Computed values

Q: What does HSE06 hybrid DFT give for wurtzite cadmium telluride (P6<sub>3</sub>mc) (at 8 GPa)?
A: The average volume per atom is 30.6 A^3/atom.
As measured, CdTe (F-43m) at ambient pressure has a volume of 34.01 Å³/atom (diffraction).

Task: estimate the HSE06 hybrid DFT result for hexagonal InTi<sub>5</sub> (P-62m).
Answer: lowest ω<sub>opt</sub>(Γ) (< 0 if imaginary) 116.4 cm^-1

Task: estimate the BEEF-vdW result for CuLi (Pm-3m) (remark: doubtful).
Answer: Fermi velocity averaged over the Fermi surface 9.218 10⁵ m/s

Q: What does GGA-PBEsol give for orthorhombic Cd<sub>2</sub>MgS<sub>2</sub>Se (Imm2)?
A: The average volume per atom is 25.1 A^3/atom.

Task: estimate the MACE-MPA-0+D3(BJ) (machine-learned potential) result for rhombohedral Cd<sub>3</sub>Se<sub>7</sub>Zn<sub>4</sub> (R3m) (+2% biaxial strain in the (0001) plane).
Answer: lowest ω<sub>opt</sub>(Γ) (< 0 if imaginary) 19.05 cm^-1

Q: What does CHGNet 0.3.0 (machine-learned potential) give for VIr3 (Pm-3m) (at 9 GPa) (remark: without LO-TO splitting)?
A: The highest optical phonon frequency at Γ is 180 cm^-1.

Q: What does r2SCAN meta-GGA give for trigonal As<sub>2</sub>C<sub>2</sub>HfTa<sub>3</sub> (P3m1)?
A: The ρ(300 K) is 21.0 μΩ cm.

Task: estimate the GGA-PBEsol result for LiNbO3-type lithium tantalate.
Answer: mass per unit volume 7.442 g/cc, ⟨d<sub>NN</sub>⟩ 1.945 angstrom, cell parameter a 5.144 angstrom, length of lattice vector c 13.78 angstrom and average bond length from Ta to its 6 closest atoms 1.990 angstrom
As measured, it has a density of 7.45 g/cm³ (3m, single crystal) and a = 5.153, c = 13.78 Å (rhombohedral perovskite).

Task: estimate the PBE0 result for triclinic S<sub>8</sub>Sc<sub>3</sub>Y (P1).
Answer: calculated minimum direct energy gap 3.365 eV

Task: estimate the r2SCAN meta-GGA result for monoclinic ordered Mg<sub>0.25</sub>Hg<sub>0.75</sub>Se<sub>0.25</sub>Te<sub>0.5</sub>S<sub>0.25</sub> (Pm) (on the lattice of MgCd3SeTe2S) (remark: without LO-TO splitting).
Answer: highest optical phonon frequency at Γ 347 cm^-1

Task: estimate the vdW-DF-C09 result for trigonal C<sub>2</sub>CsKPd (P3m1).
Answer: average volume per atom 25.5 A^3/atom

Q: What does r2SCAN+D3(BJ) give for rhombohedral ordered AsSbS<sub>1.5</sub>Se<sub>1.5</sub> (R3m) (remark: without LO-TO splitting)?
A: The highest optical phonon frequency at Γ is 298 cm^-1.

Task: estimate the rVV10 result for monoclinic ordered BiSbSTe<sub>0.5</sub>Se<sub>1.5</sub> (Cm).
Answer: electron effective mass 0.94 m_e

Q: What does BLYP give for wurtzite ZnTe (P63mc) (+3.38% shear strain between [1-100] and [11-20])?
A: The elastic strain energy is 2.287 meV atom⁻¹ and the shear stress is 0.703 GPa.

Q: What does GGA-PBEsol give for tetragonal AsCaCs (P4/nmm) (remark: doubtful)?
A: The hole effective mass (harmonic mean over directions) is 1.022 m_e.

Q: What does N12 give for orthorhombic AuCuS (Cmcm)?
A: The average volume per atom is 18.2 A^3/atom.

Task: estimate the MACE-MPA-0 (machine-learned potential) result for BaCu4P2 (Cmmm) (remark: without LO-TO splitting).
Answer: highest optical phonon frequency at Γ 313 cm^-1

Task: estimate the OFR2 result for tetragonal AgCo<sub>3</sub>Ni<sub>2</sub> (P4/mmm) (remark: doubtful: it includes the strain energy of another functional's geometry).
Answer: E<sub>form</sub> 0.19 eV per atom

Task: estimate the LAK result for B2NP (I-42d).
Answer: average volume per atom 8.7 A^3/atom

Task: estimate the r2SCAN+rVV10 result for trigonal ordered WSe<sub>1.5</sub>Te<sub>0.5</sub> (P3m1).
Answer: average volume per atom 21.8 A^3/atom

Q: What does r2SCAN meta-GGA give for tetragonal GeMgSb<sub>2</sub> (I-42d)?
A: The calculated band gap is 0.69 eV.

Q: What does PBEsol+DMFT give for trigonal Ga<sub>2</sub>MnNi<sub>3</sub> (P-3m1) (+0.75% biaxial strain in the (0001) plane)?
A: The long-time d-shell moment in the paramagnet (maximum over sites) is 3.528 Bohr magnetons and the largest instantaneous d-shell moment m<sub>inst</sub> is 3.683 Bohr magnetons.

Q: What does PET-OMat-S+D3(BJ) (machine-learned potential) give for orthorhombic AgCl<sub>3</sub>Na<sub>2</sub> (Immm) (-1% biaxial strain in the (001) plane)?
A: The average volume per atom is 21.2 A^3/atom.

Task: estimate the SevenNet-0+D3(BJ) (machine-learned potential) result for Ca6GeO8 (Fm-3m).
Answer: E<sub>form</sub> -2.88 eV per atom